Calculated properties

strontium acetylide (space group I4/mmm, tetragonal), keeping the BaC2 lattice | AM05 | calculated band gap 2.03 eV
sodium manganese(III) oxide (space group P-1, triclinic), pressurized to 4.5 GPa | HSE03 | calculated band gap 3.27 eV
ordered Cd0.5Zn0.5Se (space group P-4m2, tetragonal) | DFT-PBE | calculated direct gap E_g,dir 0.685 eV [expt.: Cd0.5Zn0.5Se (alloy, F-43m): band gap 2.1 eV (experimental value quoted from Adachi's 2009 compilation)]
ScGeSbTe4 (space group Cccm, orthorhombic) | SevenNet-0 (machine-learned potential) | bulk modulus K 40 GPa